r2SCAN meta-GGA predicts that the (01-1) surface of K7SrAl8O15N [P-1] has a specific surface energy of 1.12 J m-2. r2SCAN meta-GGA gives the sodium zinc tantalum fluoride NaZn2Ta2F15 [R-3c, rhombohedral] a bulk elastic modulus of 19 GPa. r2SCAN meta-GGA predicts that MoSi2-type PdZr2 [I4/mmm, tetragonal] has a cell volume per atom of 20.0 Å³ per atom. In experiments on it, the volume is 19.87 Å³/atom (diffraction). r2SCAN meta-GGA gives ordered Sr0.5Ca0.5Er3Ir7Si7 [P4mm, tetragonal] a shear modulus G of 86 GPa and an E-modulus of 205 GPa. r2SCAN meta-GGA predicts that Ta5Ni35CuIn5Te4 [Amm2] has a cell volume per atom of 13.3 Å³ per atom. HSE06 hybrid DFT gives the indium aluminum oxide InAlO3 [C2/m, monoclinic] a HSE06 Fermi surface complexity factor for electrons of 1, a smallest principal electron effective mass (HSE06) of 0.31 mₑ, an effective mass m* of electrons along the axis of largest mass from the HSE06 hybrid functional of 0.35 mₑ, an assured HSE06 conduction-band complexity factor of 1, an assured conduction-band density of states effective mass at the HSE06 level of 0.32 mₑ and a smallest HSE06 direct gap between the first and second conduction bands near the band edge (up to 5 eV) of 3.33 eV. r²SCAN+U+rVV10 gives Ag2MnO6Te [R3, rhombohedral] a density of 6.53 g/cm^3. r²SCAN+rVV10 gives SrCd2Sb2 [P-3m1] a total magnetic moment per atom of 0.00 μB/atom.